{"formula": "CuVSSe", "sg": "Pmm2", "case": "+1% biaxial strain in the (001) plane", "xc": "LDA", "total magnetic moment per atom [μB/atom]": 0.50}
{"formula": "monoclinic argentic oxide", "case": "+1.6% biaxial strain in the (001) plane", "xc": "WC", "remark": "doubtful", "theoretical band gap [eV]": 0.00, "observed": "unstrained AgO (P21/c): band gap 1.1 eV (upper end of a quoted experimental range)"}
{"formula": "NaCl-type scandium monoantimonide", "case": "-2% uniaxial strain along [001]", "xc": "LDA", "density of states N(E) averaged over approximately EF ± 0.2 eV [states/eV per atom]": 0.187, "average Fermi velocity [10⁵ m/s]": 7.054, "energy difference ΔE with respect to the unstrained lattice [meV/atom]": 5.809, "applied uniaxial stress (σ > 0 for tension) [GPa]": -3.962}
{"formula": "RuTi", "sg": "Pm-3m", "case": "on the lattice of RuAl", "xc": "PBE", "average nearest-neighbour interatomic distance [angstrom]": 2.601, "avg. NN distance at the Ti site (8 neighbors) [angstrom]": 2.601}